Computed values

formula & symmetry & lab value & method & average volume per atom [Å^3/atom] \\
\hline
Cu2FeGeS4 & Pmn21 & Cu2FeGeS4 (I-42m): volume 18.63 Å³/atom (diffraction) & r²SCAN & 18 \\
Ag2HgSiTe3Se & P1 & - & r2SCAN+rVV10 & 29 \\
MgCdTe2 & P-4m2 & - & r2SCAN+rVV10 & 34 \\
Er5Ni2In & I4/mcm & - & r²SCAN & 24 \\
lithium orthothiophosphate & #121 & - & r²SCAN & 20 \\
YWB4 & #55 & - & r2SCAN+rVV10 & 11 \\
perovskite potassium tantalum oxide & - & volume 12.69 Å³/atom (298 K, diffraction) & HSE06 & 13 \\
colquiriite-type LiCaCrF6 & - & - & r2SCAN+U & 12 \\
CeVO4Cl & #12 & - & r2SCAN+U & 17 \\
Sb8S3 & #11 & - & rev-vdW-DF2 & 28 \\
AgGe2As3 & #9 & - & r²SCAN & 24 \\
NaLaScSbO6 & #4 & - & HSE06 & 13 \\